When tetragonal Nb<sub>3</sub>O<sub>4</sub>N<sub>2</sub> (P4<sub>2</sub>/n, no. 86) is calculated with r2SCAN, the net magnetic moment is 0.00 μB/atom.
When a (001) slab of orthorhombic Cs<sub>6</sub>Li<sub>5</sub>AlAs<sub>2</sub>Te<sub>2</sub>Se<sub>2</sub> (Pma2, no. 28) is calculated with band alignment in G0W0 (on r2SCAN's bands), the ionisation energy by G0W0 is 2.30 eV and the electron affinity by G0W0 at the most stable face is -0.25 eV.
We ran r2SCAN+rVV10 on orthorhombic TaNi<sub>5</sub>PoSe (Cmmm, no. 65) (remark: with spin-orbit coupling) and found that its energy above competing phases is 32 meV/atom.
When a hexagonal B6ErHo2(0001) slab (#191) is calculated with r2SCAN+rVV10, the surface energy is 3.17 J/m2.
When triclinic Ga<sub>16</sub>RhSn<sub>6</sub>SbO<sub>40</sub> (P1, no. 1) (pH: 7) is calculated with a Pourbaix diagram (r2SCAN, with tabulated energies of ions and oxides), the driving force to decompose in water at pH 7 and 1.23 V is 0.10 eV per atom, the share of its atoms other than O and H that dissolve or leave as gas at pH 7 and 1.23 V is 0.00 % and the volume of the solids with oxygen that it turns into at pH 7 and 1.23 V, over its own is 0.9.
When RbScTeS (R-3m) is calculated with HSE06, the calculated band gap is 0.84 eV.
When Sr4Bi6O19 (I23) is calculated with HSE06, the calculated band gap is 1.46 eV.
We ran HSE06 on defect chalcopyrite HgGa<sub>2</sub>S<sub>4</sub> and found that its calculated band gap is 2.66 eV. When it is measured, the band gap is 2.84 eV (300 K, same data interpreted as direct gap, unpolarized, optical measurements).
We ran r2SCAN on a (10-11) slab of hexagonal Co-Ru compound CoRu<sub>3</sub> (P6<sub>3</sub>/mmc, no. 194) and found that its surface energy is 2.97 J/m2.
When a (111) slab of cubic nickel silver arsenide Ni<sub>16</sub>Ag<sub>6</sub>As<sub>7</sub> (Fm-3m, no. 225) (slab: large) is calculated with RPBE, the adsorption energy of H by RPBE is -0.44 eV, the adsorption energy of Cl by RPBE is -1.04 eV and the adsorption energy of H less that of Cl by RPBE is 0.60 eV.
When B1 SrO (ion: H, by: interstitial, directions: 3) is calculated with a learned potential (on structures that it relaxed and DFT didn't), the migration barrier for interstitial H in all three directions, by a learned potential is 0.91 eV.
When rhombohedral SrMgSbCl (R-3m, no. 166) is calculated with r2SCAN+rVV10 (remark: or more), the hole mass in the heaviest direction is 50 mₑ.
We ran r2SCAN on the (010) surface of Cu2GaS3 (Fdd2) and found that its adsorption energy of whole H2O in r2SCAN is -0.96 eV.
When cubic magnesium mercury zinc selenide Mg<sub>30</sub>HgZnSe<sub>32</sub> (Pm-3m, no. 221) is calculated with derived from HSE06, and from the study of doping limits (r2SCAN+rVV10, against HSE06's band edges), the span between the two doping limits is 1.09 eV.
When a (010) slab of orthorhombic Nb<sub>2</sub>MoBC<sub>2</sub> (Cmcm, no. 63) is calculated with the study of adsorption in HSE06 (starting from r2SCAN's structures), the adsorption energy of H by HSE06 is 0.10 eV.
We ran r2SCAN on Pd5Pb (P-3m1) and found that its volume is 16.2 Å³/atom.
When a (112) slab of tetragonal bismuth nickel oxide Bi<sub>2</sub>NiO<sub>4</sub> (P4/ncc, no. 130) (without spin polarization) is calculated with r2SCAN, the surface energy is 0.66 J/m2.
We ran r2SCAN on trigonal KLa<sub>3</sub>Hf<sub>4</sub>Sb<sub>2</sub>Te<sub>2</sub>O<sub>24</sub> (P-3, no. 147) and found that its bulk modulus is 89 GPa.
We ran r2SCAN on a (001) slab of monoclinic titanium tantalum osmium germanide Ti<sub>3</sub>TaOs<sub>5</sub>Ge (P2<sub>1</sub>/m, no. 11) and found that its surface energy is 2.62 J/m2.
We ran r2SCAN on Li2TcO3F3 (P31m) and found that its calculated band gap is 3.15 eV.
We ran derived from the study of a defect (r2SCAN, against HSE06's band edges), and from the study of self-trapping (r2SCAN, with the carrier's self-interaction removed) on triclinic bismuth vanadium oxide Bi<sub>3</sub>VO<sub>7</sub> (P-1, no. 2) and found that its cost of replacing a hole by a proton is -1.20 eV.
When cubic Sc<sub>5</sub>Se<sub>2</sub>S<sub>6</sub> (P4<sub>3</sub>32, no. 212) is calculated with r2SCAN+rVV10, the bulk modulus is 56 GPa.
When rhombohedral titanium lead carbide Ti<sub>4</sub>PbC<sub>3</sub> (R-3m, no. 166) is calculated with r2SCAN, the shear modulus is 98 GPa and the Young's modulus is 247 GPa.
When rhombohedral Hf<sub>5</sub>Pt<sub>2</sub>Cu<sub>3</sub>In<sub>3</sub>Sn<sub>2</sub> (R3m, no. 160) is calculated with r2SCAN+rVV10, the bulk modulus is 132 GPa.